Computed values

| compound | symmetry | system | method | result | measured |
|---|---|---|---|---|---|
| Al11 Sr3 | C2/m | Al-site Ga (12-fold site), site fraction 1/22 | LDA | mean density of states in a window of roughly ±0.4 eV centred on EF 0.389 states/eV per atom | - |
| Y2 Zn3 Zr1 | P3̄m1 | neutral Y vacancy defect, supercell size: 36 atoms | PBEsol | mean density of states in a window of roughly ±0.4 eV centred on EF 0.956 states/eV per atom | - |
| Zn5Pb3Si4 | P-43m | - | PBEsol | mean density of states in a window of roughly ±0.4 eV centred on EF 0.358 states/eV per atom; highest phonon frequency at q = 0 for the cell used in the calculation 232.5 cm⁻¹ | - |
| L12 Ni₃Sn | - | Sn-site vanadium, site fraction 1/8 | HSE06 | mean density of states in a window of roughly ±0.4 eV centred on EF 0.316 states/eV per atom | - |
| Mo1 Ta2 | I4/mmm | neutral Ta-on-Mo antisite, supercell size: 27 atoms | rev-vdW-DF2 | mean density of states in a window of roughly ±0.4 eV centred on EF 0.967 states/eV per atom | - |
| beta1-Cu3Al | Fm-3m | Pd substituting for Al, 12.5% Pd | LDA | mean density of states in a window of roughly ±0.4 eV centred on EF 0.272 states/eV per atom | - |
| Mo15Co | Pm-3m | - | PBEsol | mean density of states in a window of roughly ±0.4 eV centred on EF 0.810 states/eV per atom; near-EF spin polarization -3.81 %; maximum spin magnetic moment on a single atom 1.301 Bohr magnetons | - |
| Mo3 W1 Zr6 | Amm2 | - | HSE06 | mean density of states in a window of roughly ±0.4 eV centred on EF 1.073 states/eV per atom | - |
| Ir1 Mg6 Zn1 | I4/mmm | Ir-site Pt, dopant: Pt, 11.1% | optB88-vdW | mean density of states in a window of roughly ±0.4 eV centred on EF 0.317 states/eV per atom | - |
| Al1 Cd1 Mg1 Sc1 | I4/mmm | - | LAK | mean density of states in a window of roughly ±0.4 eV centred on EF 0.384 states/eV per atom | - |
| D019 Fe₃Ge | P6₃/mmc | - | MS0 | mean density of states in a window of roughly ±0.4 eV centred on EF 0.529 states/eV per atom; near-EF spin polarization -7.26 %; maximum spin magnetic moment on a single atom 2.262 Bohr magnetons | ordered moment = 2 μB (hexagonal kagome, Mn3Sn type, for Fe) |
| Au1 Pd8 Sn6 | R3̄ | neutral Pd vacancy defect (8-fold site), supercell size: 30 atoms | r²SCAN+SOC | mean density of states in a window of roughly ±0.4 eV centred on EF 0.387 states/eV per atom | - |